{"formula": "W2SeTe3", "sg": "Pm", "case": "+1.5% uniaxial strain along [010]", "xc": "r²SCAN+D3(BJ)", "volume [Å³ per atom]": 25.0}
{"formula": "CaSc2TiO6", "sg": "Imm2", "xc": "MACE-MPA-0+D3(BJ) (machine-learned potential)", "volume [Å³ per atom]": 12.2}
{"formula": "W2GeSi3", "sg": "Aem2", "xc": "DFT-PBE", "volume [Å³ per atom]": 14.2}
{"formula": "monoclinic O2Zr", "xc": "MACE-MPA-0 (machine-learned potential)", "volume [Å³ per atom]": 12.3, "observed": "volume = 11.74 Å³/atom (diffraction)"}
{"formula": "N4Nb3Ta", "sg": "P3m1", "case": "pressure: 6 GPa", "xc": "PET-OMAD-S (machine-learned potential)", "volume [Å³ per atom]": 10.4}
{"formula": "Pb2AlNbO6", "sg": "P4/mmm", "case": "+1% biaxial strain in the (001) plane", "xc": "DFT-PBEsol", "volume [Å³ per atom]": 12.3}
{"formula": "Ge2La", "sg": "P6/mmm", "xc": "PET-OMat-S (machine-learned potential)", "volume [Å³ per atom]": 24.4}
{"formula": "YGa2AlO6", "sg": "R3", "xc": "SevenNet-l3i5 (machine-learned potential)", "volume [Å³ per atom]": 10.8}
{"formula": "KLiO6Ta2", "sg": "C2", "xc": "DFT-PBEsol", "volume [Å³ per atom]": 13.8}
{"formula": "As3GaIn3P", "sg": "R3m", "case": "-3% [11-20] uniaxial strain", "xc": "PET-OMAD-S+D3(BJ) (machine-learned potential)", "volume [Å³ per atom]": 25.1}
{"formula": "GdO", "sg": "R3m", "xc": "MACE-MPA-0 (machine-learned potential)", "volume [Å³ per atom]": 19.3}
{"formula": "CCdSSi", "sg": "P3m1", "xc": "DFT-PBEsol", "volume [Å³ per atom]": 15.4}